DFT results

[DFT (r2SCAN)] HfMoN2 [P-6m2]: mean atomic volume = 11 A^3/atom
[DFT (PBEsol)] monoclinic Cs₂LiGaH₄F₂ [C2/m, No. 12], +1% uniaxial deformation along [001]: strain energy = 0.272 meV/atom, tension-positive uniaxial stress = 0.559 GPa
[SevenNet-0 (machine-learned potential)] Cu2CoSnS4 [Fmm2]: mean atomic volume = 20 A^3/atom [measured: Cu2CoSnS4 (I-42m): volume 19.63 Å³/atom (diffraction)]
[MACE-MPA-0+D3(BJ) (machine-learned potential)] tetragonal K₂HgTiTe₄ [I4̄2m, No. 121] (remark: without LO-TO splitting): highest optical phonon frequency at Γ = 248 1/cm